Volume: calculated and measured

### HfPdGa (P-62c)
| source | value | notes |
|---|---|---|
| DFT-PBE | 17.42 Å³/atom | calculated |
| DFT-r2SCAN | 17.04 Å³/atom | calculated |
| expt. | 16.99 Å³/atom | 293 K, diffraction |

### Ba2As2Se5 (P21)
| source | value | notes |
|---|---|---|
| r²SCAN+rVV10 | 29.15 Å³/atom | calculated |
| DFT-r2SCAN | 30.1 Å³/atom | calculated |
| expt. | 29.21 Å³/atom | 293 K, diffraction |

### hungchaoite (MgB4O5(OH)4·7H2O)
| source | value | notes |
|---|---|---|
| r²SCAN+rVV10 | 8.17 Å³/atom | calculated |
| expt. | 8.56 Å³/atom | diffraction |

### C6H12N6O8Pt (P21/c)
| source | value | notes |
|---|---|---|
| r²SCAN+rVV10 | 8.98 Å³/atom | calculated |
| expt. | 9.73 Å³/atom | 296 K, diffraction |

### C5H9NO6S (P-1)
| source | value | notes |
|---|---|---|
| rVV10 | 9.612 Å³/atom | calculated |
| r²SCAN+rVV10 | 9.33 Å³/atom | calculated |
| PET-OMAD-S+D3(BJ) (machine-learned potential) | 9.258 Å³/atom | calculated |
| HSE06+D3 | 9.704 Å³/atom | calculated |
| r²SCAN+D3(BJ) | 9.443 Å³/atom | calculated |
| expt. | 10.08 Å³/atom | 295 K, diffraction |

### C6H10Cl2N2 (C2/c)
| source | value | notes |
|---|---|---|
| r²SCAN+rVV10 | 10.09 Å³/atom | calculated |
| expt. | 10.42 Å³/atom | 100 K, diffraction |

### Ag5IO6 (R-3c)
| source | value | notes |
|---|---|---|
| DFT-HSE06 | 13.89 Å³/atom | calculated |
| DFT-PBEsol | 13.34 Å³/atom | calculated |
| DFT (LDA) | 12.79 Å³/atom | calculated |
| DFT-r2SCAN | 13.63 Å³/atom | calculated |
| DFT-PBE | 14.25 Å³/atom | calculated |
| expt. | 13.63 Å³/atom | diffraction |

### C5H9BrI5N5O (P-1)
| source | value | notes |
|---|---|---|
| r²SCAN+rVV10 | 16.74 Å³/atom | calculated |
| expt. | 17.28 Å³/atom | 293 K, diffraction |

### C11H12FIN4O3 (P1)
| source | value | notes |
|---|---|---|
| rVV10 | 9.854 Å³/atom | calculated |
| HSE06+D3 | 10.13 Å³/atom | calculated |
| r²SCAN+D3(BJ) | 9.891 Å³/atom | calculated |
| r²SCAN+rVV10 | 9.72 Å³/atom | calculated |
| expt. | 10.30 Å³/atom | 293 K, diffraction |

### C10H10N2O6 (P21/c)
| source | value | notes |
|---|---|---|
| r²SCAN+rVV10 | 8.75 Å³/atom | calculated |
| expt. | 9.79 Å³/atom | 120 K, diffraction |
| expt. | 10.02 Å³/atom | 293 K, diffraction |

### Tl2TeBr6 (P4/mnc)
| source | value | notes |
|---|---|---|
| vdW-DF-cx | 32.17 Å³/atom | calculated |
| PBE0 | 35.34 Å³/atom | calculated |
| DFT-r2SCAN | 33.92 Å³/atom | calculated |
| DFT (LDA) | 29.81 Å³/atom | calculated |
| DFT-PBE | 36.19 Å³/atom | calculated |
| expt. | 33.10 Å³/atom | diffraction |

### C6H6Cl2CuN4 (P-1)
| source | value | notes |
|---|---|---|
| r²SCAN+rVV10 | 11.72 Å³/atom | calculated |
| expt. | 12.25 Å³/atom | 173 K, diffraction |

### Tl2Hg3Te4 (C2/c)
| source | value | notes |
|---|---|---|
| DFT (LDA) | 29.71 Å³/atom | calculated |
| DFT-PBE | 35.5 Å³/atom | calculated |
| DFT-r2SCAN | 34.04 Å³/atom | calculated |
| DFT-PBEsol | 31.15 Å³/atom | calculated |
| PBE0 | 34.76 Å³/atom | calculated |
| expt. | 31.42 Å³/atom | 293 K, diffraction |

### alpha-KNO3
| source | value | notes |
|---|---|---|
| PBE0 | 16.46 Å³/atom | calculated |
| DFT-PBEsol | 15.75 Å³/atom | calculated |
| DFT-r2SCAN | 15.52 Å³/atom | calculated |
| DFT (LDA) | 13.96 Å³/atom | calculated |
| r²SCAN+D3 | 15.13 Å³/atom | calculated |
| expt. | 15.96 Å³/atom | 298 K, diffraction |

### Na2Pt(OH)6 (P-3)
| source | value | notes |
|---|---|---|
| rVV10 | 9.033 Å³/atom | calculated |
| MACE-MPA-0+D3(BJ) (machine-learned potential) | 8.914 Å³/atom | calculated |
| HSE06+D3 | 8.757 Å³/atom | calculated |
| r²SCAN+rVV10 | 8.7 Å³/atom | calculated |
| vdW-DF-cx | 8.761 Å³/atom | calculated |
| expt. | 9.33 Å³/atom | diffraction |

### δ-AuSn
| source | value | notes |
|---|---|---|
| DFT-r2SCAN | 23 Å³/atom | calculated |
| PBE0 | 23.14 Å³/atom | calculated |
| DFT-HSE06 | 23.01 Å³/atom | calculated |
| DFT-PBE | 23.89 Å³/atom | calculated |
| DFT-PBEsol | 22.54 Å³/atom | calculated |
| expt. | 22.35 Å³/atom | diffraction |